DFT-PBEsol predicts that ZnCd2Se3(100) (I-4m2, no. 119) (6.4 Å thick film) (remark: doubtful: it includes the strain energy of another functional's geometry) has a specific surface energy of 0.38 J/m².

DFT-PBEsol predicts that GaTiSb(100) (Fdd2, no. 43) (6.6 Å thick film) has an average nearest-neighbor distance ⟨dNN⟩ of 2.668 Å, a vertical distance between the film's topmost and bottommost nuclei of 5.613 Å and a minimum distance between any two atoms of 2.603 Å.

DFT-PBEsol gives the (010) surface of diaspore (HAlO2) (Pnma) (5.7 Å film) a vertical distance between the film's topmost and bottommost nuclei of 4.867 Å and a minimum distance between any two atoms of 1.032 Å.

PET-OMAD-S+D3(BJ) (machine-learned potential) predicts that Y3LaGe2I4 (Pm, no. 6) has a formation enthalpy of -1.46 eV atom⁻¹.

PBE0@PBE gives a free-standing 2D crystal of 2H ε-gallium monoselenide (3 monolayers) a calculated VBM–CBM gap of 2.56 eV. When GaSe (single tetralayer (Se-Ga-Ga-Se), P-6m2) is measured, the optical gap is 3.3 eV (monolayer, cathodoluminescence).

DFT-r2SCAN gives a free-standing 2D crystal of 3R-moly disulfide (1-layer slab) an ionisation energy of 6.10 eV. Measurements on MoS2 (2H monolayer, P63/mmc) find an ionisation energy of 6.02 eV (monolayer, UPS).

HSE06@PBE gives the (010) surface of SnGeO4 (Cmmm) (6.6 Å film) a calculated lowest direct band-gap energy E_dir of 2.892 eV.

DFT (LDA) gives TaNSe(010) (P21/c, no. 14) (5.7 Å thick film) an average nearest-neighbor distance ⟨dNN⟩ of 2.134 Å, a vertical distance between the film's topmost and bottommost nuclei of 5.880 Å and a minimum distance between any two atoms of 1.863 Å.